Calculated properties

Calculations on AuGeAs$_2$ in No. 12 ((100)-plane biaxial strain: +2%) with r2SCAN yield a D(E) averaged from about 0.2 eV below to about 0.2 eV above E$_F$ of 0.300 states/eV per atom, an avg. Fermi velocity v$_F$ of 9.180 10⁵ m/s, a strain-induced change in total energy of 7.241 meV/atom and a mean biaxial stress (tension positive) of 2.761 GPa.

Experimentally, CuInW2O8 (C2/c) has a volume of 11.68 Å³/atom (diffraction). With PBEsol, we obtain for CuInW$_2$O$_8$ in No. 15 a V/N of 11.5 Å^3/atom.

Calculations on Cd$_3$ZnSeTe$_3$ in No. 8 with vdW-DF-cx (remark: doubtful: it includes the strain energy of another functional's geometry) yield a formation enthalpy of -0.35 eV atom⁻¹.

Calculations on Hf$_2$TiSe$_3$S$_3$ in No. 1 (under 6 GPa) with r2SCAN+D3(BJ) (remark: without LO-TO splitting) yield an ω$_{max}$(Γ) of 344 cm⁻¹.